Simulation summary

We ran B3LYP on scandium trichloride (ScCl3) in R-3, rhombohedral (remark: it relaxed far from the starting structure) and found that its formation enthalpy is -2.40 eV/atom. Experimentally, it has a formation enthalpy of -943.8 kJ/mol (298 K).
When NaAsS2 in P21/c, monoclinic (on the r2SCAN structure) is calculated with DD-RSH-CAM with spin-orbit coupling, the computed minimum direct energy gap is 2.55 eV. Measurements on NaAsS2 (P21/c) find a band gap of 2.23 eV.